Computed values

GdNiSb [#216] was studied in PBE+U, where its net magnetic moment μ equals 2.3 Bohr magnetons per atom.
Within DFT-LDA, BaSrCd4Sb4 [#10] is found to have a theoretical electronic band gap of 0.0 eV.
Experiment gives PtTe2 (P-3m1) a = 4.026, c = 5.221 Å (Cd(OH)2 type, 293 K, X-ray powder diffraction) and a density of 9.8 g/cm³ (CdI2 type, single crystal, slightly Pt-deficient, trace S, hydrostatic weighing). Within PBE+D3(BJ), PtTe2 [P-3m1] is found to have a unit-cell edge length a of 4.048 Å, a unit-cell edge length c of 5.052 Å, a crystallographic density Dx of 10.43 g/cm³ and an average distance from each atom to its closest neighbor of 2.701 Å.
In experiments on In0.25Ga0.75N (alloy, wurtzite, P63mc), the band gap is 2.71 eV (film, spectroscopic ellipsometry). Within GW (G₀W₀@PBE), ordered In0.25Ga0.75N [#156] is found to have a theoretical min. direct gap of 1.435 eV.
Rb2BiNbO6 [#225] was studied in DFT (PBEsol), where its Voigt-Reuss-Hill Poisson ratio ν_VRH equals 0.214, its polycrystalline longitudinal elastic wave velocity vl equals 6.393 km s⁻¹, its transverse sound velocity vt of the polycrystalline aggregate equals 3.857 km s⁻¹ and its Debye temperature from elastic constants equals 527.3 K.
ordered Ge0.5Si0.5P [#8] ((010) biaxial strain, ε = +3%) was studied in DFT (PBEsol), where its D(E) averaged from about 0.2 eV below to about 0.2 eV above EF equals 0.205 states/eV per atom, its average Fermi velocity equals 12.40 10⁵ m/s, its strain energy per atom equals 18.72 meV/atom and its average in-plane stress (tensile positive) equals 5.779 GPa.
Within PET-OMAD-S+D3(BJ) (machine-learned potential), Cd2Zn3Se4Te [Imm2] (+3% biaxial strain in the (001) plane) is found to have a V/N of 25 Å³ per atom.
Within DFT-LDA, Be3CdO4 [#6] is found to have a theoretical min. direct gap of 1.869 eV.
Within DFT-LDA, CuAu-I Ga0.5Al0.5As is found to have an orientationally averaged effective hole mass (harmonic average) of 0.155 m0.
When In0.5Ga1.5O3 (alloy, monoclinic beta-Ga2O3 type (dominant), C2/m) is measured, the band gap is 4.55 eV (film). ordered In0.5Ga1.5O3 [#8] was studied in HSE06@PBE, where its theoretical electronic band gap equals 3.2 eV.
NaAsF6 [#225] was studied in GLLB-SC (remark: doubtful), where its orientationally averaged effective hole mass (harmonic average) equals 7.645 m0.
Li4ZrTiSi2O10 [P4mm] was studied in RPBE, where its me* equals 2.04 m0.
Within DFT (PBE), Dy2Ni6Tl3 [#167] is found to have a unit-cell edge length a of 7.396 Å and a unit-cell edge length c of 24.22 Å.
Within DFT (r2SCAN), B5AlSb6 [P3m1] is found to have a formation enthalpy of 0.3 eV/atom.
Within MACE-MPA-0 (machine-learned potential), η′-Cu6Sn5 ((001) biaxial strain, ε = -3%) is found to have a strain energy per atom of 12.98 meV/atom and an average in-plane stress (tensile positive) of -3.954 GPa.
Within DFT (PBEsol), ordered CdSe0.5Te0.5 [#160] ((0001) biaxial strain, ε = +1.5%) is found to have a V/N of 32 Å³ per atom.
Al6PAs3Sb2 [#156] (+1.6% (10-10) biaxial strain, out-of-plane dimension fixed) was studied in DFT (PBE) (remark: doubtful: the gap is so narrow that the bands may be inverted), where its orientationally averaged effective hole mass (harmonic average) equals 0.237 m0.
Cd2Zn2S3Te [Pmmm] (on the lattice of Cd2Sn2S3Te) was studied in DFT (PBEsol), where its D(E) averaged from about 0.2 eV below to about 0.2 eV above EF equals 0.220 states/eV per atom.
Within MEAM (force field), Mn2Co3Ni3 [#25] (shear strain of +4.5% between the [100] and [001] directions) is found to have a strain energy per atom of 6.268 meV/atom and a τ_shear of 3.972 GPa.
Within DFT (PBEsol), MoTaN2 [#123] (remark: doubtful) is found to have a D(E) averaged from about 0.2 eV below to about 0.2 eV above EF of 0.565 states/eV per atom.
Within DFT (PBE), RuCoNiSi6 [#156] (-2.25% strain along [0001], no Poisson relaxation) (remark: doubtful) is found to have a strain energy per atom of 5.847 meV/atom.
VNbSe4 [#65] was studied in DFT (r2SCAN), where its net magnetic moment μ equals 0.3 Bohr magnetons per atom.
InAlAsBi [#160] was studied in PBE0 (remark: doubtful: the run may have ended in a false, metastable or unconverged electronic or spin state), where its theoretical electronic band gap equals 0.4 eV.
As measured, MgSiO3 (enstatite, Pbca) at ambient pressure has a band gap of 8.8 eV (300 K, normal-incidence specular reflectance). MgSiO3 [C2/m] (at 6 GPa) was studied in DFT (PBE), where its theoretical electronic band gap equals 4.7 eV.